Simulation summary

* MgGeN2 in R-3m: HSE06 calculated band gap 3.88 eV; vs observed: MgGeN2 (Pna21): band gap = 4.28 eV (film, optical transmittance)
* MgHfAg4 in Cmmm, orthorhombic, at 3 GPa: HSE06 calculated band gap 0.00 eV
* WSTe in R3m: rVV10 calculated band gap 0.25 eV
* VNi5 in Cmmm, orthorhombic: WC calculated band gap 0.00 eV
* Cu2ZnSiS4 in Pc, monoclinic: ωB97X calculated band gap 7.88 eV; vs observed: Cu2ZnSiS4 (orthorhombic wurtz-stannite, Pmn21): optical gap = 3.25 eV (optical band edge)
* Pd4AuAl in P-1: LAK calculated band gap 0.00 eV
* CuYGe in P6_3mc, hexagonal: HISS calculated band gap 0.00 eV
* ordered SrSe0.25S0.75 in Cmmm, orthorhombic: r2SCAN calculated band gap 2.81 eV
* Mg3ZrIr4 in P4/mmm, on the lattice of Mg3TaIr4: HSE06 calculated band gap 0.00 eV
* Nb3Mo2Pd in P4/mmm, tetragonal: HSE06 calculated band gap 0.00 eV
* MoReSi in P-62m, hexagonal: BEEF-vdW calculated band gap 0.00 eV
* MgCoO2 in P4/mmm: LDA (remark: not the ground state) calculated band gap 0.00 eV
* ZrTi2N in Cmmm, orthorhombic, on the lattice of ZrTi2O: HSE06 calculated band gap 0.00 eV
* La2YMg in Pmmm, orthorhombic: rev-vdW-DF2 calculated band gap 0.00 eV
* TaWTiRu in F-43m, cubic: PBEsol calculated band gap 0.00 eV
* PtCoNi2Si2 in P4mm, tetragonal: optB88-vdW calculated band gap 0.00 eV
* Al7P2As3Sb2 in R3m, rhombohedral: HSEsol calculated band gap 0.95 eV
* Ga2BP3 in P3m1, trigonal, -2.25% biaxial strain in the (0001) plane, other dimensions held: TPSSh calculated band gap 1.26 eV
* AlBN2 in P3m1, trigonal, at 2 GPa: r2SCAN calculated band gap 4.87 eV
* LiYSSe in R3m: revPBE0 calculated band gap 3.40 eV
* BaO in P6_3/mmc, hexagonal, at 6 GPa: HSE06 calculated band gap 3.42 eV; vs observed: BaO (rocksalt, Fm-3m) at ambient pressure: band gap = 4.0 eV
* BaLaPd2P2 in P-3m1: revTPSS calculated band gap 0.00 eV
* Ti4Ni4In2BiSb in I-4, tetragonal, -1% biaxial strain in the (001) plane: GW (G0W0 from r2SCAN) calculated band gap 0.74 eV
* TaCoGe in F-43m, cubic: HSE06 calculated band gap 1.76 eV
* Hf4ZrRh in P4/mmm: PBEsol+SOC calculated band gap 0.00 eV
* Rb2NaZrOF5 in I4mm, tetragonal: LDA calculated band gap 5.16 eV
* VRuIrPt in Pmmm: LDA (VWN) calculated band gap 0.00 eV
* ordered Mg0.25Hg0.75Te in P-43m, cubic: HSE06 calculated band gap 0.71 eV
* Hf2Se3Te in P3m1, -2.25% uniaxial strain along [1-100], other dimensions held: rVV10 calculated band gap 0.00 eV
* ordered In0.5Ga0.5Se0.5S0.25Te0.25 in Cm, monoclinic: r2SCAN calculated band gap 0.94 eV
* KLiMgTe2 in P3m1, trigonal: LDA+U calculated band gap 1.86 eV
* Ti2Au in I4/mmm, tetragonal: HSE06 calculated band gap 0.00 eV